α-germanium selenide (space group Pnma, #62), under uniaxial strain of +0.5% in the [010] direction; DFT-LDA (remark: without LO-TO splitting); highest-frequency Γ mode without LO–TO splitting: 217 cm-1; vs lab value: unstrained GeSe (gamma, hexagonal layered, P63mc): highest zone-centre phonon 269 cm⁻¹ (Raman spectroscopy)
Zn2AgGa (space group P4/mmm, #123); SCAN+rVV10; density of states within about 0.2 eV of the Fermi energy: 0.276 states/eV per atom
Ti2MoZr6N3 (space group C2/m); r2SCAN meta-GGA (remark: without LO-TO splitting); highest-frequency Γ mode without LO–TO splitting: 687 cm-1
RbTlCuAuI4 (space group C2, #5), under uniaxial strain of +1% in the [100] direction; HSE12s; E(ε) − E(0): 0.173 meV/atom; stress along the uniaxial loading direction (positive for tension): 0.145 GPa